Cd3IrAu2 in P4/mmm, no. 123
functional: PET-OMAD-S (machine-learned potential)
lowest optical phonon frequency at Γ (imaginary shown as negative): 47.40 cm^-1

Mn3Pb in P63/mmc, no. 194
functional: HISS
remark: doubtful; without LO-TO splitting
highest Γ-point phonon frequency: 180 cm^-1

Pd2CuSn2 in P-3m1, no. 164, with the lattice vectors of Pd2AgSn2
functional: DFT (PBEsol)
electronic density of states near the Fermi level (within about 0.2 eV): 0.306 states/eV per atom

Zn2SnSiSbP3 in P1, no. 1
functional: HSE06 hybrid DFT
calculated energy band gap: 1.5 eV

Sr2IrPtCN in F222, no. 22
functional: MS-B86bl
formation energy: -0.3 eV/atom

CaMn2NAs in Cmcm
functional: PBEsol+DMFT
highest long-lived on-site d-electron moment in the paramagnetic (PM) phase: 2.236 μB
maximum instantaneous local moment of a d shell: 2.869 μB

CoPtAl5 in Cm, no. 8
functional: HISS+SOC
calculated energy band gap: 0.0 eV

La3CoSn in Pm-3m, +1.6% biaxial strain in the (111) plane
functional: r2SCAN meta-GGA
a-axis lattice constant: 5.324 Å
theoretical density: 6.544 g/cm³
average nearest-neighbor distance: 2.876 Å
distance from lanthanum to the closest atom in its first coordination shell: 2.662 Å
maximum first-shell bond length around lanthanum: 2.662 Å
out-of-plane strain normal to (111): -0.948 %

Sr3SSe2 in Immm, no. 71
functional: DFT-LDA
atomic volume: 28 Å³ per atom

hexagonal Mn3Ge in P63/mmc, no. 194, under biaxial strain of +2.4% in the (11-20) plane, other dimensions fixed
functional: PBEsol+DMFT
highest long-lived on-site d-electron moment in the paramagnetic (PM) phase: 3.328 μB
maximum instantaneous local moment of a d shell: 3.538 μB

paraguanajuatite (dibismuth triselenide), +1.2% [11-20] uniaxial strain
functional: HSE06+D3(BJ)
lowest optical phonon frequency at Γ (imaginary shown as negative): 43.84 cm^-1

Tl2Te (thallous telluride) in P-3m1, no. 164
functional: DFT (PBEsol)
remark: without LO-TO splitting
highest Γ-point phonon frequency: 75 cm^-1

Y2AsN in P4/mmm, at 5 GPa
functional: r²SCAN+rVV10
atomic volume: 19 Å³ per atom

PtZn2 in P-3m1, no. 164
functional: vdW-DF-C09
atomic volume: 14 Å³ per atom

TiNbVW in F-43m, +0.75% biaxial strain in the (001) plane
functional: r2SCAN meta-GGA
atomic volume: 16 Å³ per atom

Cs3KRb2Au3F3 in Cm, no. 8
functional: DFT (PBEsol)
formation energy: -1.4 eV/atom

TiGe in P4/mmm, no. 123
functional: DFT-LDA
electronic density of states near the Fermi level (within about 0.2 eV): 0.594 states/eV per atom

GaAlS2Se in Cm
functional: HSE06 hybrid DFT
remark: without LO-TO splitting
highest Γ-point phonon frequency: 500 cm^-1

VAg2 in Cmcm
functional: BLYP
remark: not the ground state
magnetization M: 0.6 Bohr magnetons per atom

RbKNaTiOF5 in Imm2
functional: r²SCAN+D3(BJ)
hole eff. mass (directional harmonic avg.): 3.650 m0
highest Γ-point phonon frequency of the simulation cell: 887.1 cm^-1

Rb2CaCl2I2 in I4/mmm, no. 139, under biaxial strain of +2% in the (001) plane, other dimensions fixed
functional: DFT (PBEsol)
lowest optical phonon frequency at Γ (imaginary shown as negative): 29.71 cm^-1
average electronic part of the relative permittivity: 2.963
static refractive index n(0) averaged over directions: 1.721
extraordinary minus ordinary refractive index: 0.043

B1 cadmium monoxide, under biaxial strain of +1.6% in the (001) plane, other dimensions fixed
functional: r2SCAN meta-GGA
average nearest-neighbor distance: 2.353 Å
distance from oxygen to the closest atom in its first coordination shell: 2.353 Å
maximum first-shell bond length around oxygen: 2.391 Å

LaYCu2O4 in P-3m1, 1 + 1 superlattice
functional: r2SCAN meta-GGA
remark: doubtful
hole eff. mass (directional harmonic avg.): 3.000 m0

CuGaGe in F-43m, no. 216
functional: r2SCAN meta-GGA
theoretical density: 7.008 g/cm³
average nearest-neighbor distance: 2.512 Å
a-axis lattice constant: 5.800 Å
avg. NN distance at the Cu site (8 neighbors): 2.512 Å

high-temperature hexagonal barium aluminum oxide, +3% [0001] uniaxial strain
functional: v2-sregTM
calculated energy band gap: 3.9 eV
experiment: BaAl2O4 (P63): optical gap = 6.5 eV (roughly, at 10 K, by ultraviolet excitation spectroscopy, on a powder)

Cs2MgICl3 in Immm, no. 71
functional: EV93
calculated energy band gap: 4.4 eV

Mg2NiO3 in Immm, no. 71, -1% [100] uniaxial strain
functional: rigid-ion Morse (force field)
atomic volume: 9 Å³ per atom

Ag2CdSnTe4 in I-42m, no. 121
functional: DFT (PBEsol)
atomic volume: 33 Å³ per atom

SrPbF6 in P312
functional: DFT (PBEsol)
formation energy: -2.7 eV/atom

TiNb2Co6Ga3 in Immm, no. 71
functional: DFT (PBEsol)
K_0: 212 GPa

KLi2F3 in I4/mmm, no. 139
functional: r²SCAN-L
formation energy: -3.0 eV/atom

La2AsS in P4/mmm, no. 123
functional: DFT-LDA
electronic density of states near the Fermi level (within about 0.2 eV): 0.374 states/eV per atom
avg. Fermi velocity v_F: 6.662 10⁵ m/s